DFT results

Crystal & Space group & Case & Theory & Remark & Mean atomic volume [A^3/atom] & expt. \\
\hline
GaCoMnTa & F4̄3m, no. 216 & - & HSE06 & - & 12.7 & - \\
ZrHfN₂O & I4mm, no. 107 & - & SevenNet-0 (machine-learned potential) & - & 17.9 & - \\
Si₂C₃ & C2/m, no. 12 & - & HSE06 & - & 9.8 & - \\
Sc₃N₂ & R3̄m, no. 166 & - & SevenNet-0 (machine-learned potential) & - & 15.0 & - \\
LaFBr₂ & P6₃/mmc, no. 194 & uniaxial strain ε = -0.75% along [112̄0] & HSE06+D3 & - & 27.3 & - \\
Ga₂Au₂CaSr & P3̄m1, no. 164 & uniaxial strain ε = +1.5% along [11̄00] & SevenNet-0 (machine-learned potential) & - & 24.0 & - \\
K₆S₂Se & I4/mmm, no. 139 & - & PBEsol & - & 34.3 & - \\
AlAgSe₂ & P4̄m2, no. 115 & (001) in-plane biaxial strain of +1.2% & r2SCAN & - & 24.8 & unstrained AlAgSe2 (I-42d): volume 23.83 Å³/atom (diffraction) \\
Cu₂CaSrSi₂ & P4mm, no. 99 & - & rev-vdW-DF2 & - & 20.4 & - \\
Ru₂Ti₂C₃N & Cmmm, no. 65 & - & PBEsol & - & 9.9 & - \\
Cu₈NbTaTi₂ & C2/m, no. 12 & (010) in-plane biaxial strain of -2% & r2SCAN & - & 12.9 & - \\
InGa2N3 & Imm2 & +2% biaxial strain in the (100) plane & r2SCAN & - & 13.1 & - \\
SiGe₃S₄Se₄ & Imm2, no. 44 & - & SevenNet-l3i5+D3(BJ) (machine-learned potential) & doubtful: it relaxed to a cell whose proportions differ from the given one's by over 8% & 25.2 & - \\
NiSc₂Mg₂ & I4/mmm, no. 139 & (001) in-plane biaxial strain of +1% & LDA & - & 19.1 & - \\
GaPdSc & Cmcm, no. 63 & - & LDA & - & 16.4 & - \\
AlY & Cmcm, no. 63 & - & PBEsol & - & 23.8 & - \\
Cu₂SrBaAs₂ & P3̄m1, no. 164 & - & optB88-vdW & - & 23.9 & - \\
AlGaSSe₂ & Cc, no. 9 & (001) in-plane biaxial strain of -4.5% & PET-MAD-S 1.6 (machine-learned potential) & - & 22.4 & - \\
GaNaO₂ & R3̄m, no. 166 & (0001) in-plane biaxial strain of +1% & PET-OMat-S (machine-learned potential) & - & 10.9 & unstrained GaNaO2 (Pna21): volume 13.12 Å³/atom (diffraction) \\
Ru₂SrSi₂ & I4/mmm, no. 139 & - & HISS & - & 18.1 & - \\
Nb5Mo3 & P4/mmm & at 4.5 GPa & r2SCAN & - & 16.6 & - \\
YKS₂ & P3̄m1, no. 164 & - & LDA & - & 24.4 & YKS2 (R-3m): volume 25.54 Å³/atom (293 K, diffraction) \\
ZnInAsO & R3̄m, no. 166 & - & SevenNet-0 (machine-learned potential) & - & 17.6 & - \\
CdZn5S4Se2 & P3m1 & - & r2SCAN & - & 21.5 & - \\
ZnAgCuSiSTe₃ & P1, no. 1 & - & PBEsol & - & 25.0 & - \\
Mg2Co3As & R-3m & - & HSE06 & doubtful & 14.6 & - \\
Hf3Pb & Pm-3m & - & revTPSS & - & 21.6 & - \\
Pd2In3 & P-3m1 & -1.6% biaxial strain in the (0001) plane & r2SCAN & - & 19.6 & - \\
PbSr₃O₄ & Amm2, no. 38 & - & PET-OMat-S (machine-learned potential) & - & 17.9 & - \\
RaBaSe₂ & Pmmn, no. 59 & 2:2 superlattice & GAM & - & 40.4 & - \\
Ba4AsI5 & C2/m & - & HSE06 & - & 50.0 & - \\
TiAl₂MgO₆ & R3̄, no. 148 & - & r2SCAN & - & 10.2 & - \\